Compound; Symmetry; System; Method; Remark; Result; experiment
CaAg2SnS4; I-42m; -; GGA-PBEsol; -; electron effective mass 0.20 m_e; -
BaCu2TiS4; I222; -; GGA-PBEsol; -; hole mass (harmonic mean over directions) 0.412 m_e; -
BaRa2Al3Si3H3; R3; -; PET-MAD-S 1.6 (machine-learned potential); -; bulk modulus 46 GPa; -
Ti2Co2SiGe; P21/m; at 8 GPa; HSE; -; density of states within about 0.4 eV of the Fermi level 0.461 states/eV per atom; -
SrNi2O6; P-31m; -; rSCAN; doubtful: it includes the strain energy of another functional's geometry; formation energy -1.18 eV/atom; -
Mg6Rh8ZnCd; Cmmm; -; GGA-PBEsol; -; volume 14.6 Å³/atom; -
Sn2SiGeO8; Pmma; -; GGA-PBEsol; -; volume 10.4 Å³/atom; -
LaSO; Cmce; -; GW (G0W0 from HSE06); -; median energy of the optical transitions 9.112 eV; -
BiSe2; C2/m; -; HSE06+D3; -; calculated band gap 1.33 eV; -
Ru3Ir4Co; Amm2; -; SevenNet-l3i5 (machine-learned potential); -; bulk modulus 326 GPa; -
TiSn2S2Te2Se2; C2/m; -3% biaxial strain in the (100) plane; r²SCAN+D3(BJ); -; "lattice constant a 14.55 Å; lattice constant b 3.590 Å; lattice constant c 9.194 Å; density 5.452 g/cm³; mean distance to the nearest neighbour 2.599 Å; shortest distance from Se to its first shell of neighbours 2.573 Å"; -
CuO; Cmce; started as Cmc21; r²SCAN+rVV10; -; volume 9.9 Å³/atom; CuO (C2/c): volume = 10.13 Å³/atom (diffraction)
Hg2Ga2S3Te; Pm; -; GGA-PBEsol; -; formation energy -0.27 eV/atom; -
BiNiO3; R3c; +1% uniaxial strain along [0001]; GAM; -; "energy relative to the unstrained cell 0.281 meV/atom; uniaxial stress, positive in tension 1.010 GPa"; -
LaAuO2; Pnnm; -; AM05; -; electron effective mass 0.40 m_e; -
Sc6SnGeTe4; C2/m; -; HSE; -; density of states within about 0.4 eV of the Fermi level 0.357 states/eV per atom; -
HgIn4As4S; R3m; -; PET-OMAD-S (machine-learned potential); -; lowest optical phonon at the zone centre (negative if imaginary) 21.66 cm⁻¹; -
C8H8Br4; P21/c; at 2 GPa; HSE06+D3(BJ); -; "calculated smallest direct gap 4.550 eV; hole mass (harmonic mean over directions) 1.252 m_e"; -
BaMgO2; P4/mmm; -; r²SCAN; -; "shear modulus (Hill average) 50.60 GPa; Young's modulus (Hill average) 128.6 GPa; elastic constant C11 152.5 GPa; elastic constant C12 66.61 GPa; elastic constant C13 56.99 GPa"; -
Y4AlBi5; I4/m; -; r²SCAN; -; formation energy -0.77 eV/atom; -
C14H22CuN4; P-1; -; r²SCAN+D3(BJ); -; volume 8.1 Å³/atom; volume = 8.91 Å³/atom (173 K, diffraction)
MgPd5Al4; P4/mmm; -2% biaxial strain in the (100) plane; PET-OMAD-S (machine-learned potential); -; volume 14.3 Å³/atom; -
NaLi2LuP2; P-3m1; -; MACE-MPA-0 (machine-learned potential); -; "shear modulus (Hill average) 43.80 GPa; Young's modulus (Hill average) 103.7 GPa; elastic constant C11 138.6 GPa; elastic constant C12 34.43 GPa; elastic constant C13 27.80 GPa; elastic constant C33 66.32 GPa"; -
EuCuSF; P4/nmm; +2% uniaxial strain along [001], other dimensions held; GGA-PBEsol; -; "mean distance to the nearest neighbour 2.426 Å; shortest distance from S to its first shell of neighbours 2.396 Å; longest distance from S to its first shell of neighbours 2.396 Å"; -